At the HSE06 level, Er2CdS4 (space group Fd-3m) (remark: 4f levels left out) shows a calculated direct band gap of 2.11 eV. As measured, it has an optical gap of 1.8 eV (spinel, approximate, optical absorption). At the QSGW level, sodium trihydrogen selenite (space group P2_1/c) (r2SCAN-optimized structure) shows a calculated direct band gap of 8.91 eV. In the lab, it shows an optical gap of 4.95 eV (α, single crystal, 293 K, optical absorption edge). At the PBE+D3 level, Cs3Cu2I5 (space group Pnma) shows a calculated direct band gap of 2.52 eV. Measurements on it find a band gap of 3.8 eV (single crystal). At the LC-ωPBE level, BaAg2SnS4 (space group I222) (on the r2SCAN structure) shows a calculated direct band gap of 6.57 eV. At the HSE06, corrected for spin-orbit coupling level, iridium diselenide (space group Pnma) shows a calculated direct band gap of 1.12 eV. At the revTPSS level, iodine monochloride (space group P2_1/c) (remark: it relaxed far from the starting structure) shows a calculated direct band gap of 2.32 eV. At the HLE17 level, Ruddlesden-Popper strontium orthotitanate (space group I4/mmm) (r2SCAN-optimized structure) shows a calculated direct band gap of 2.35 eV. At the r2SCANh level, NaAsS2 (space group P2_1/c) (r2SCAN-optimized structure) shows a calculated direct band gap of 2.04 eV. When NaAsS2 (P21/c) is measured, the band gap is 2.23 eV. At the r2SCAN+rVV10 level, double perovskite barium gadolinium niobate (space group I4/m) shows a calculated direct band gap of 3.43 eV. According to PBE0, tetragonal barium carbide has a calculated direct band gap of 4.20 eV. At the HSE06 level, Ba2YGaTe5 (space group Cmc2_1) shows a calculated direct band gap of 1.16 eV. In the lab, it shows a band gap of 1.08 eV (powder, diffuse reflectance). According to PBE0, Ag7PbP3S12 (space group P21/c) (remark: it relaxed far from the starting structure) has a calculated direct band gap of 3.54 eV. At the PBEsol level, α-indium(I) chloride (space group P2_13) shows a calculated direct band gap of 1.89 eV. According to BEEF-vdW, sodium hexatitanate (space group C2/m) has a calculated direct band gap of 2.98 eV. Measurements on it find a band gap of 3.5 eV (powder). At the B3LYP level, thallium vanadium sulfide (space group I-43m) (structure relaxed with r2SCAN+rVV10) shows a calculated direct band gap of 3.14 eV. When it is measured, the band gap is 1.76 eV (cubic, photoconductivity). At the r2SCAN-L level, anti-ReO3 copper nitride shows a calculated direct band gap of 0.82 eV. Experiment gives Cu3N (Pm-3m) a smallest direct gap of 1.9 eV (direct Tauc gap, N-rich film sputtered in N2+Ar at 5.0 Pa, surface oxidised, transmission). At the HSE06+D3 level, beta-HfB2O5 shows a calculated direct band gap of 6.46 eV. At the B3LYP level, livingstonite HgSb4S8 (remark: it relaxed far from the starting structure) shows a calculated direct band gap of 3.26 eV. At the BEEF-vdW level, Zn2MoO4(SeO3) (space group P2_1) shows a calculated direct band gap of 3.86 eV. At the G₀W₀@r2SCAN level, orthorhombic SrPbO3 (space group Pnma) (on the r2SCAN structure) shows a calculated direct band gap of 1.62 eV. In the lab, it shows a band gap of 1.76 eV (optical). According to B3LYP, copper zinc silicon sulfide (space group Pmn2_1) has a calculated direct band gap of 2.76 eV. Experiment gives Cu2ZnSiS4 (Pmn21) a smallest direct gap of 3.32 eV (wurtz-stannite, 300 K). According to RPBE, Zn2MoO4(TeO3) (space group P2_1) (remark: it relaxed far from the starting structure) has a calculated direct band gap of 3.65 eV. According to HSE06, zinc oxide (r2SCAN-optimized structure) has a calculated direct band gap of 2.53 eV. Measurements on it find a band gap of 3.37 eV (wurtzite, bulk). At the PBE0 level, CsErZnTe3 (space group Cmcm) (remark: 4f levels left out) shows a calculated direct band gap of 2.80 eV. Measurements on CsErZnTe3 (Cmcm) find a band gap of 2.12 eV (orthorhombic, approximate).